Computed values

formula & space group & system & method & remark & result & experimental value \\
\hline
tetragonal Y₃PSb₂ & I4/mmm & (100) slab, film thickness 6.3 Å & r2SCAN+rVV10+SOC & - & work function 3.92 eV & - \\
tetragonal ScRhCu₂ & P4/mmm & neutral point defect Rh_Cu, 32-atom supercell, referenced to the pure elements & r2SCAN+SOC & doubtful: it includes the strain energy of another functional's geometry & formation energy -1.07 eV & - \\
tetragonal TiIrRhGa & I4̄m2 & point defect Cr_Ti, 1-in-8 replacement & PBEsol & - & density of states within about 0.4 eV of the Fermi level 0.330 states/eV per atom; spin polarisation near the Fermi level 12.14 %; net spin moment of the cell 2.488 μB; largest spin moment on one atom 2.417 μB & - \\
orthorhombic Ba₂Pt₃Ga & Pmm2 & neutral point defect V_Pt (next to 3 Pt), periodic cell with 24 atoms & LDA & - & density of states within about 0.4 eV of the Fermi level 0.465 states/eV per atom & - \\
HfZr2Rh3 & - & (001) film, about 15 Å thick (on the ordered crystal's own axes), with Ni for the outermost Rh & HISS & - & density of states within about 0.2 eV of the Fermi level 0.373 states/eV per atom & - \\
orthorhombic K₂Ni₃S₄ & Fddd & - & r2SCAN & - & lattice constant a 5.717 Å; lattice constant b 10.01 Å; lattice constant c 26.12 Å; density 3.401 g/cm³; mean distance to the nearest neighbour 2.450 Å; shortest distance between two atoms 2.193 Å & a = 5.723, b = 10.04, c = 26.059 Å (single crystal, single-crystal diffraction, on the paper's own axes) \\
tetragonal Ti₄MoWCr₆ & I4/mmm & - & vdW-DF-cx & - & calculated band gap 0.00 eV & - \\
InGaTe2 & - & Zn substituting for In in a sheet, 1 in 9 & r2SCAN & doubtful & electron affinity 5.43 eV & - \\
Ag₃ZnIn₈ & - & slab model of the (111) surface, ~11 Å thick & HSE06 & - & calculated band gap 0.00 eV & - \\
rhombohedral Sc₂GaAl₂N₅ & R3m & point defect Cd_Al (site 2 of 2), 1-in-8 replacement & optB86b-vdW & doubtful: the moment doesn't fit the electron count, so bands are partly filled on this k-mesh & net spin moment of the cell 0.570 μB; largest spin moment on one atom 0.049 μB & - \\
hexagonal Cd₃Y₃PtCu₂ & P6̄2m & - & PET-OMat-S (machine-learned potential) & - & formation energy -0.47 eV per atom & - \\
tetragonal PdTi₂Ge₂ & P4/mbm & (100) slab, film thickness 12.8 Å & optB88-vdW & - & work function 3.59 eV & - \\
BaSrIn & F-43m & - & PBEsol & without LO-TO splitting & highest zone-center phonon frequency 94 cm⁻¹ & - \\
orthorhombic AlB₄N₃P₂ & Imm2 & point defect Ge_P, 1-in-10 replacement & r2SCAN & - & substitution energy 3.60 eV & - \\
orthorhombic BiSbTe₃ & Pmn2₁ & point defect Pb_Bi (6-fold site), 1-in-8 replacement & rVV10 & - & calculated widest gap near the Fermi level 0.303 eV; calculated gap between filled and empty levels 0.000 eV & - \\
monoclinic Ga₈TeSe₅S₂ & Pm & point defect Pb_Ga (site 1 of 8), 1-in-32 replacement & PBEsol+D3 & doubtful: it includes the strain energy of another functional's geometry & substitution energy 1.66 eV & - \\
PtPd6Au & P4/mmm & Ir substituting for Pt, 1 in 4 & TM & doubtful: it includes the strain energy of another functional's geometry & substitution energy 0.53 eV & - \\
tetragonal Fr₂AsOF₅ & I4mm & (100) slab, film thickness 12.7 Å & HSE06 & - & surface energy 0.12 J/m² & - \\
MoWS2Te2 & P-6m2 & Cr substituting for Mo, 1 in 4 & rev-vdW-DF2 & - & substitution energy 0.53 eV & - \\
monoclinic ordered MoSe₀.₅S₁.₅ & Pm & isolated sheet, 1 layer thick & G0W0+BSE & - & binding energy of the lowest direct exciton 0.526 eV; energy of the lowest bright exciton 2.033 eV & - \\
rhombohedral Y₂CS & R3̄m & neutral point defect Cuᵢ, 28-atom supercell, referenced to the pure elements & vdW-DF3-opt2 & doubtful: it includes the strain energy of another functional's geometry & formation energy 2.03 eV & - \\
tetragonal Fe₂Co₃Pd₃ & P4̄m2 & neutral point defect V_Pd (next to 4 Co, 4 Fe and 4 Pd), 32-atom supercell, referenced to the pure elements & MACE-MPA-0 (machine-learned potential) & - & formation energy 1.67 eV & - \\
TiNbMo5 & Fmm2 & (010) surface, 11.2 Å film & r2SCAN & - & density of states within about 0.2 eV of the Fermi level 0.896 states/eV per atom & - \\
monoclinic ordered W₀.₅Mo₀.₅O₃ & Pm & isolated sheet, 1 layer thick & HSEsol & - & calculated smallest direct gap 3.458 eV & - \\
monoclinic Pd₄CuSn & C2/m & (010) slab, film thickness 12.9 Å & r2SCAN & - & work function 4.49 eV & - \\
Rb5RhSeO2 & P4/mmm & - & r2SCAN & - & calculated widest gap near the Fermi level 1.625 eV; calculated gap between filled and empty levels 1.625 eV & - \\
tetragonal La₃YGa₄ & P4/mmm & neutral point defect V_La (14-fold site), 32-atom supercell, referenced to the pure elements & PBEsol & - & formation energy 2.39 eV & - \\
hexagonal MoPt₅ & P6̄2m & (101̄0) slab, film thickness 4.1 Å & PBEsol & - & density of states within about 0.2 eV of the Fermi level 1.703 states/eV per atom & - \\
AlB2-type HfB₂ & - & point defect Na_Hf, 1-in-8 replacement & OFR2 & - & density of states within about 0.4 eV of the Fermi level 0.136 states/eV per atom & - \\
orthorhombic CsRbPdSe₂ & Imm2 & (100) slab, film thickness 15.3 Å & HSE06 & - & electron affinity 2.19 eV & - \\
Au2Cu & P-62m & (10-10) surface, 19.5 Å film & HSE06 & - & work function 4.78 eV & - \\
Mn2Fe5Al & I4/mmm & (100) surface, 7.7 Å film & PBEsol & - & mean distance to the nearest neighbour 2.356 Å; distance between the film's outermost nuclei 6.222 Å; shortest distance between two atoms 2.299 Å & - \\